Calculated properties

Calculations on NaHS [P21/m] with r2SCAN meta-GGA yield a net magnetization of 0.00 μB/atom.

With vdW-DF-cx, we obtain for K2BaGe2Te2O12 [P-3] a mass per unit volume of 4.75 g/cm3.

With r2SCAN+rVV10, we obtain for CaPbSb2Br4 [P3m1] a mass per unit volume of 4.91 g/cm3, a formation energy with respect to competing phases of 48 meV atom⁻¹ and a cohesive energy (E_coh) of 3.31 eV/atom.

Calculations on PbLuCuSe2S [Pnma] with r2SCAN meta-GGA yield a mass per unit volume of 7.62 g/cm3, a formation energy with respect to competing phases of 24 meV atom⁻¹ and a cohesive energy (E_coh) of 4.35 eV/atom.

Calculations on ZnGe2Se3 [P3m1] with r2SCAN+rVV10 yield a net magnetization of 0.00 μB/atom.

Calculations on Rb4BaAs2Se [I4/mcm] with r2SCAN+rVV10 yield an energy separation between the highest and second-highest valence bands at the VBM k-point of 0.01 eV, a minimum energy separation to the next conduction band for states near the CBM of 0.80 eV, a smallest energy separation to the next band among states near the valence band maximum of 0.00 eV, a heavier-carrier mean m* of 0.61 mₑ and an electron–hole directional contrast of 43.6.

With DFT (PBEsol), we obtain for ThIrSn [P-62m] a mass per unit volume of 13.60 g/cm3 and an electronic density of states at the Fermi level N(E_F) of 0.22 per eV per atom.

Calculations on YThTe4I [Amm2] with r2SCAN+rVV10 yield a width of the photon-energy range with indefinite permittivity of 1.02 eV, a C* value in CIELAB colour space of 3, a lightness index L* of 60, a color coordinate a* of -3, a CIELAB yellow-blue coordinate b* of -1 and a minimum ħω_p over polarizations of 0.10 eV.

Calculations on filled skutterudite LaFe4P12 with r2SCAN, quasi-harmonic to first order yield a r²SCAN orientation-averaged coefficient of linear thermal expansion at room temperature of 7.4 ×10⁻⁶ K⁻¹, a linear thermal expansivity α averaged from 300 K to 1000 K using the r2SCAN meta-GGA of 8.6 ×10⁻⁶ K⁻¹, a r2SCAN-calculated mean Grüneisen constant at room temperature of 1.41 and a r2SCAN thermal pressure coefficient at room temperature of 3.52 MPa/K.

Calculations on Zn2NBr [Pna21] with TASK yield a calculated bandgap energy of 3.35 eV. In the lab, it shows a band gap of 3.28 eV.

With r2SCAN meta-GGA, we obtain for ScMgCu4 [F-43m] a spectrally averaged (700–1350 nm) volume-normalised absorption of a small nanosphere in water of 3.7 μm² per μm³ and a spectrally averaged (400–700 nm) volume-normalised absorption of a small nanosphere in water of 18.7 μm² per μm³.

Calculations on KPdTlP2 [Cmcm] with r2SCAN+rVV10 yield a calculated minimum direct band gap of 0.67 eV.

With r2SCAN+rVV10, we obtain for RbAlSe2 [C2/c] a volume per atom of 30.7 Å3/atom.

Calculations on LuScS2 [P4/mmm] with r2SCAN meta-GGA yield a volume per atom of 18.6 Å3/atom.

Calculations on Na2SrSnSe4 [Fmm2] with DD-r2SCANH with spin-orbit coupling yield an energy by which the lowest direct gap exceeds the band gap with the DD-r2SCANH functional of 0.25 eV.

With r2SCAN meta-GGA, we obtain for RbVMoO6 [Cc] (remark: without LO-TO splitting) a maximum zone-center phonon frequency (no LO-TO splitting) of 955 1/cm.

Calculations on Pd2CuBe [Fm-3m] with DFT (PBEsol) yield a mass per unit volume of 9.80 g/cm3 and an electronic density of states at the Fermi level N(E_F) of 0.17 per eV per atom.

With r2SCAN meta-GGA, we obtain for Sr3Ag2O6 [Pmmm] a volume per atom of 15.6 Å3/atom.

Calculations on Co3Cu2Be2Ga2 [I4/mmm] with r2SCAN meta-GGA yield a volume per atom of 10.5 Å3/atom.

With r2SCAN meta-GGA, we obtain for BaICl [Pnma] a volume per atom of 35.2 Å3/atom.

Calculations on ScVO4 [P-43m] with r2SCAN meta-GGA yield a heat of formation of -2.96 eV/atom.

Calculations on RbGeCl2F [Cm] with HSE06 hybrid DFT yield a calculated minimum direct band gap of 3.93 eV.

Calculations on Th2Cd17 [R-3m] with r2SCAN meta-GGA yield a volume per atom of 22.3 Å3/atom.

With PBE, from the optical spectrum, we obtain for LiSr2Mg3 [P63/mmc] (wavelength: 300, thickness: 10) a Drude plasma energy ħω_p of 3.79 eV.

Calculations on VSbO4 [C2/c] with r2SCAN meta-GGA (remark: without LO-TO splitting) yield a maximum zone-center phonon frequency (no LO-TO splitting) of 950 1/cm.

Calculations on K3LuSi2O7 [P63/mmc] with r2SCAN meta-GGA yield a mass per unit volume of 3.86 g/cm3, a formation energy with respect to competing phases of -59 meV atom⁻¹ and a cohesive energy (E_coh) of 5.71 eV/atom.

With DFT (PBEsol), we obtain for elpasolite Cs2NaLaBr6 [Fm-3m] a heat of formation of -1.85 eV/atom.

With r2SCAN+rVV10, we obtain for Fr4CdP2 [Pnnm] a mass per unit volume of 5.51 g/cm3 and a formation energy with respect to competing phases of 57 meV atom⁻¹.

Calculations on MnTiO3 [Pnma] with r2SCAN meta-GGA yield a heat of formation of -2.77 eV/atom. Experimentally, MnTiO3 (R-3) has a formation enthalpy of -1359 kJ/mol (298 K, Kubaschewski's thermochemical tables).

With r2SCAN meta-GGA, we obtain for FeB-type LaSi [Pnma] a heat of formation of -0.80 eV/atom. Experiment gives it a formation enthalpy of -130 kJ/mol (298 K).

With PBEsol, quasi-harmonic to first order, we obtain for ZrBeSi [P63/mmc] an orientationally averaged linear TEC α at room temperature (GGA-PBEsol) of 7.1 ×10⁻⁶ K⁻¹, a mean linear CTE (300–1000 K, PBEsol) of 8.4 ×10⁻⁶ K⁻¹ and a GGA-PBEsol mean Grüneisen coefficient at room temperature of 1.35.

With r2SCAN meta-GGA, we obtain for Nb4AlC3 MAX phase a transport spin polarisation P_t (negative for minority spin) of 0.0 %, a ħω_p (minimum over directions) of 2.28 eV, a maximum plasma frequency over all directions of 3.42 eV, a product of bulk resistivity and electron mean free path of 22.4 10⁻¹⁶ Ω m², a minimum ρλ over the transport axes of 18.7 10⁻¹⁶ Ω m² and a worst-axis ρλ product of 36.7 10⁻¹⁶ Ω m².